First-principles data

Compound  Space group  System  measured  Functional  Remark  Result
Sr<sub>3</sub>CuTiO<sub>6</sub>  C2/c  -  -  PET-OMat-S (machine-learned potential)  -  lowest optical-branch frequency at the BZ center (negative for an imaginary mode) 87.41 cm⁻¹
Co<sub>3</sub>B<sub>2</sub>  Imma  -  -  r2SCAN  doubtful: it includes the strain energy of another functional's geometry  enthalpy of formation 0.08 eV/atom
ScCuO<sub>3</sub>  R-3c  same cell size and shape as GdCuO<sub>3</sub>  -  PBEsol  -  mean nearest-neighbor separation 2.008 Å; average distance from the Sc site to its 3 nearest neighbors 2.069 Å
Hg2Al3GaTe8  C2  -  -  PET-OMAD-S (machine-learned potential)  -  cell volume per atom 31.5 Å^3/atom
Cu<sub>2</sub>CdGeTe<sub>4</sub>  I-4  (001) in-plane biaxial strain of -4.5%, no out-of-plane cell relaxation  -  SevenNet-l3i5 (machine-learned potential)  -  elastic strain energy 40.72 meV/atom; average in-plane stress (tensile positive) -5.487 GPa
Hg2Sn4Se5Te  P3m1  -  -  PET-OMAD-S (machine-learned potential)  -  cell volume per atom 25.7 Å^3/atom
K<sub>2</sub>Ag<sub>2</sub>TiS<sub>4</sub>  C2  -  -  MACE-MPA-0 (machine-learned potential)  -  enthalpy of formation -0.90 eV/atom
BaSnS<sub>3</sub>  Cmcm  -  -  PET-MAD-S 1.6 (machine-learned potential)  doubtful: the cell is unstable against strain in DFT  Hill-averaged shear modulus G<sub>H</sub> 28.01 GPa; VRH Young's modulus 72.54 GPa; Voigt-Reuss-Hill Poisson ratio ν<sub>VRH</sub> 0.295; longitudinal wave velocity of the polycrystalline aggregate 4.527 km/s; speed of sound (shear waves, polycrystal) 2.442 km/s; Debye temperature from elastic constants 277.9 K
RhNi<sub>6</sub>Ag  P4/mmm  -  -  PBEsol+DMFT  -  largest paramagnetic-state d-shell local moment at long times 0.373 μ_B; maximum equal-time d-shell moment 1.224 μ_B; quasiparticle mass renormalisation 2.057
CaMn<sub>2</sub>P<sub>2</sub>  P-3m1  -  -  HSE06  -  net magnetization 1.22 μB/atom
ZrPdSi  P6<sub>3</sub>mc  -  -  HSEsol  doubtful: it includes the strain energy of another functional's geometry  relative energy E<sub>rel</sub> (reference: Pnma structure) 138.2 meV/atom
La<sub>2</sub>CCl<sub>2</sub>  P-3m1  -  -  mBEEF  -  average electron effective mass 0.69 m0
Hf<sub>2</sub>Nb<sub>3</sub>N<sub>4</sub>  P-3m1  -  -  PBEsol  -  cell volume per atom 11.9 Å^3/atom
TlPtBiO6  P312  -  -  MACE-MPA-0 (machine-learned potential)  -  elastic stiffness constant C<sub>44</sub> 32.87 GPa; Voigt-Reuss-Hill Poisson ratio ν<sub>VRH</sub> 0.308; longitudinal wave velocity of the polycrystalline aggregate 3.812 km/s; speed of sound (shear waves, polycrystal) 2.008 km/s; Debye temperature from elastic constants 277.2 K
Fe<sub>3</sub>Ni<sub>7</sub>  C2/m  +3% biaxial strain parallel to (001)  -  HSE06  -  near-Fermi-level density of states (DOS, window half-width ≈ 0.2 eV) 0.209 states/eV per atom; spin polarisation in the vicinity of the Fermi level 8.04 %; highest spin moment of any atom 3.515 μ_B
K<sub>2</sub>NbCl<sub>2</sub>Br<sub>4</sub>  C2/m  external pressure of 1.5 GPa  -  r2SCAN  -  lattice constant a 11.91 Å; lattice parameter b 7.258 Å; lattice parameter c 7.398 Å; density 3.697 g/cc; mean nearest-neighbor separation 2.640 Å; d<sub>min</sub>(K–first shell) 3.170 Å
L12 FePt<sub>3</sub>  -  +1.6% [111] uniaxial strain  unstrained FePt3 (Pm-3m): volume 14.42 Å³/atom (diffraction)  mBEEF  not the ground state  cell volume per atom 14.2 Å^3/atom
SrTaNO<sub>2</sub>  Pmc2<sub>1</sub>  +1% [010] uniaxial strain  unstrained SrTaNO2 (I4/mcm): band gap 2.1 eV  WC  -  computed smallest valence-to-conduction band gap at the same k-point 1.299 eV
ZnRh2Se4  C2/m  -  -  r2SCAN  -  density 7.124 g/cc; mean nearest-neighbor separation 2.513 Å; lattice constant a 12.66 Å; lattice parameter b 3.735 Å; lattice parameter c 6.657 Å; cell angle beta (conventional cell) 119.6 °
SrAl<sub>2</sub>PtO<sub>6</sub>  R-3  -  -  PBEsol  -  lowest optical-branch frequency at the BZ center (negative for an imaginary mode) 93.70 cm⁻¹; strong optical absorption onset E<sub>onset</sub> at 10 μm⁻¹ 4.190 eV; reflectance at 589 nm 13.52 %; real refractive index (589 nm) 2.163; k (589 nm) 0.000; real refractive index (193 nm) 1.132
Y<sub>9</sub>Al<sub>3</sub>SO<sub>2</sub>  P-3m1  -  -  AM05  doubtful: it includes the strain energy of another functional's geometry  enthalpy of formation -1.22 eV/atom
Sn<sub>3</sub>CdO<sub>4</sub>  R-3m  -  -  MS1  -  near-Fermi-level density of states (DOS, window half-width ≈ 0.4 eV) 0.138 states/eV per atom
ordered Cd<sub>0.2</sub>Hg<sub>0.8</sub>Se<sub>0.2</sub>Te<sub>0.8</sub>  Imm2  -  -  r²SCANh  -  cell volume per atom 33.8 Å^3/atom
MoPt<sub>2</sub>Cd  P4/mmm  same cell size and shape as CrPt<sub>2</sub>Cd  -  r2SCAN  -  mean nearest-neighbor separation 2.748 Å; average distance from the Mo site to its 12 nearest neighbors 2.759 Å